Simulation summary

Formula; Symmetry; Case; Method; Remark; Theoretical lowest direct band-gap energy E_dir [eV]; experiment
tetragonal GaBP2; P-4m2, tetragonal; -0.5% (001) biaxial strain; B3PW91; -; 1.952; -
LiBaF3; Pm-3m; +3% uniaxial strain along [001]; r2SCAN; -; 7.255; unstrained LiBaF3 (Pm-3m): optical gap = 10.08 eV (single crystal, VUV absorption edge)
BeSO4; I-4; -; GW (G0W0 from PBE); -; 10.52; -
tetragonal Si2GeSn; P-4m2, tetragonal; -1% (001) biaxial strain; PBE; doubtful: the gap is so narrow that the bands may be crossed or inverted; 0.219; -
rhombohedral NaInO2; R-3m, rhombohedral; -; PBE0@PBE; -; 4.311; band gap = 3.85 eV (powder, diffuse reflectance)
alpha-LiGaO2; -; -; WC; -; 4.192; LiGaO2 (Pna21): band gap = 5.2 eV
cubic Mg3CdSe4; P-43m, cubic; -; PBEsol; -; 1.931; -
2H-SnS2; -; +1% (0001) biaxial strain, out-of-plane dimension fixed; r²SCAN0; -; 3.324; unstrained SnS2 (CdI2 type, P-3m1): smallest direct gap = 2.88 eV (single crystal, forbidden direct transitions, optical absorption)
zincblende InP; F-43m, cubic; -2.4% strain applied along the [111] axis; GW (G0W0 from PBE); -; 1.095; unstrained InP (zincblende, F-43m): band gap = 1.34 eV (300 K, direct)
cubic LiF; Fm-3m, cubic; -; PBE+D3(BJ); -; 9.183; band gap = 13.6 eV (direct)
α-GaF3; -; -; HSE06@PBE; -; 7.341; band gap = 9.8 eV
trigonal SrZn2As2; P-3m1, trigonal; -; GLLB-SC; -; 0.623; -